When ordered Hg₀.₂₅Zn₀.₇₅S (space group No. 215) (P-42m ordering) is calculated with r²SCAN, the volume is 21.0 Å³ per atom.
When AlCd₂AgSe₄ (space group No. 8) (ε_[100] = -3%, uniaxial) is calculated with r²SCAN, the volume is 26.5 Å³ per atom.
We ran GGA-PBEsol on ilmenite-type zinc tin trioxide (ε_[0001] = -1%, uniaxial) and found that its volume is 11.4 Å³ per atom.
We ran PET-OMat-S (machine-learned potential) on TiMgN₂ (space group No. 62) and found that its volume is 11.7 Å³ per atom.
When Co₂Ag₂In₃Sb₃ (space group No. 156) is calculated with r2SCAN+SOC, the volume is 21.3 Å³ per atom.
When SnAg₂CaS₄ (space group No. 121) is calculated with r²SCAN, the volume is 25.6 Å³ per atom.
When AlCu₄ (space group No. 198) (ε_biax = +2% in the (110) plane) is calculated with GGA-PBEsol, the volume is 12.5 Å³ per atom.
When PtTi₃ (space group No. 223) is calculated with TM, the volume is 15.7 Å³ per atom. Experimentally, it has a volume of 15.91 Å³/atom (diffraction).
We ran mBEEF on rubidium tribromoplumbate (RbPbBr₃) (space group No. 167) and found that its volume is 39.9 Å³ per atom.
When CdGaCsCl₆ (space group No. 149) is calculated with r²SCAN, the volume is 32.1 Å³ per atom.
We ran GGA-PBEsol on AgPd₂La₂ (space group No. 65) (ε_biax = -3% in the (001) plane) and found that its volume is 22.9 Å³ per atom.
We ran PET-OMat-S (machine-learned potential) on Ti4CoNi3Si4 (space group Pm) (-1.5% uniaxial strain along [010]) and found that its volume is 13.1 Å³ per atom.
We ran HISS on Ti3Ag2 (space group I4/mmm) and found that its volume is 17.0 Å³ per atom.
We ran GGA-PBEsol on MgSiCl₆ (space group No. 148) and found that its volume is 20.7 Å³ per atom.
We ran GGA-PBEsol on ZnAg₂Zr₂F₁₄ (space group No. 12) and found that its volume is 14.4 Å³ per atom.
We ran GGA-PBEsol on Pt₄Zr₂HfGe₄ (space group No. 71) (at a pressure of 6 GPa) and found that its volume is 16.4 Å³ per atom.